First-principles data

DFT (LDA) run on NiZnAl4(100) surface [I422], 6.0 Å film finished: work function Φ = 4.52 eV
DFT-PBEsol run on EuMnCoAs2(100) surface [I-4m2], 5.9 Å film finished: work function Φ = 3.79 eV
DFT-PBEsol run on NiCoS2 [P-3m1], (10-10) surface, 11.6 Å film finished: work function Φ = 5.35 eV
DFT (r2SCAN) run on TaVC2(110) surface [P4/mmm], 10.8 Å film finished: work function Φ = 3.81 eV
r²SCAN+rVV10 run on TaNbC2(110) surface [P4/mmm], 6.7 Å film finished: work function Φ = 3.49 eV
PBE+D3(BJ) run on NbMo2S3Se3 [Cm], free-standing 2D crystal, 2 layers (remark: doubtful) finished: work function Φ = 5.47 eV
DFT-PBEsol run on SrAl4(100) surface [I4/mmm], 6.6 Å film finished: work function Φ = 3.89 eV; vs expt.: SrAl4 (body-centred tetragonal, I4/mmm): work function 3.05 eV (film, (001) face, UPS secondary electron cutoff)
DFT (LDA) run on Ti2Te2P, free-standing 2D crystal finished: work function Φ = 5.20 eV
MS2 run on rock-salt InN [Fm-3m], (001) surface, 13.9 Å film (remark: doubtful) finished: work function Φ = 4.27 eV
PBE+D3(BJ) run on NiPS3 [C2/m], sheet, 1 layer (remark: not the ground state) finished: work function Φ = 5.18 eV
DFT-PBEsol run on hexagonal close-packed strontium(10-10) surface, 14.5 Å film finished: work function Φ = 2.58 eV; vs expt.: Sr (fcc, Fm-3m): work function 2.74 eV (photoelectric)
r²SCAN+SOC run on ZrTiN [Cmmm], (100) surface, 13.9 Å film finished: work function Φ = 3.61 eV
DFT-PBEsol run on PtGa4 [Ccce], (110) surface, 10.1 Å film finished: work function Φ = 4.16 eV
DFT-PBE run on NbW2Si6(001) surface [C2/m], 4.5 Å film finished: work function Φ = 4.77 eV
DFT (LDA) run on CoSe (cobalt monoselenide) [P4/nmm], free-standing 2D crystal, 3 layers finished: work function Φ = 4.05 eV
DFT-PBE run on hcp metallic silver(11-20) surface [P63/mmc], 4.3 Å film finished: work function Φ = 4.32 eV; vs expt.: Ag (fcc polycrystalline, Fm-3m): work function 4.4 eV (UPS)
rev-vdW-DF2 run on Hf2SSe2Te [Cm], free-standing 2D crystal, 2 layers finished: work function Φ = 5.07 eV
DFT-PBE run on NbWMo [P3m1], (11-20) surface, 11.2 Å film finished: work function Φ = 4.49 eV
WC run on Al (aluminium) [R-3m], (10-11) surface plane, 17.5 Å film finished: work function Φ = 4.21 eV; vs expt.: Al (Fm-3m): work function 4.1 eV (gate electrode metal)
DFT-PBE run on HfC (hafnium(IV) carbide), (001)-oriented film, about 12 Å thick, with W for the outermost Hf finished: work function Φ = 3.94 eV
DFT-PBE run on HfTa2C3(10-10) surface [P-3m1], 5.5 Å film finished: work function Φ = 4.57 eV
PBE+D3(BJ) run on SnNbVS6 [Cm], sheet, 1 layer finished: work function Φ = 5.84 eV
SCAN run on C (carbon) [Fmmm], free-standing 2D crystal, 2 layers finished: work function Φ = 4.29 eV; vs expt.: C (graphene monolayer, P63/mmc): work function 4.47 eV (monolayer, UPS)
DFT-PBE run on FeB (iron monoboride), (001)-oriented film, about 7 Å thick, with P for the outermost B finished: work function Φ = 4.89 eV